Simulation summary

V3Ag2GaO8 [C2/m] by PBE+U => mean atomic volume 12 Å3/atom
tetragonal PdNi$_{2}$Si$_{6}$ (palladium nickel silicide) [I4/mmm, No. 139], external pressure of 4.5 GPa by PBEsol => mean atomic volume 14 Å3/atom
monoclinic Si$_{2}$GeN$_{4}$ [P2$_{1}$/m, No. 11], uniaxially strained by -2% along [010] by PBEsol => mean atomic volume 11 Å3/atom
monoclinic Sc$_{2}$InAlN$_{4}$ (scandium indium aluminum nitride) [Cm, No. 8], external pressure of 5 GPa by PBE => mean atomic volume 11 Å3/atom
SnGe [P63/mmc] by GFN1-xTB (tight binding) (remark: doubtful: it relaxed to a cell whose proportions differ from the given one's by over 8%) => mean atomic volume 21 Å3/atom
Ag3Sb [Pm-3m] by PET-OMat-S (machine-learned potential) => mean atomic volume 20 Å3/atom [observed: Ag3Sb (Pmm2): volume = 18.69 Å³/atom (diffraction)]
tetragonal HfNi$_{2}$Si$_{2}$ (hafnium nickel silicide) [I4/mmm, No. 139], uniaxially strained by +1% along [001] by PBEsol => mean atomic volume 13 Å3/atom
Fe2CoPt [Amm2], +1.5% uniaxial strain along [001] by MACE-MPA-0 (machine-learned potential) => mean atomic volume 13 Å3/atom
BiYO2Te [I4mm] by LDA => mean atomic volume 19 Å3/atom
monoclinic W$_{2}$GeSi$_{3}$ [C2/m, No. 12], uniaxially strained by +1.5% along [100] by SevenNet-0 (machine-learned potential) => mean atomic volume 14 Å3/atom
rutile tellurium dioxide by PBEsol => mean atomic volume 14 Å3/atom [observed: volume = 14.50 Å³/atom (diffraction)]
Pt4GeSi3 [R3m] by SevenNet-l3i5 (machine-learned potential) => mean atomic volume 15 Å3/atom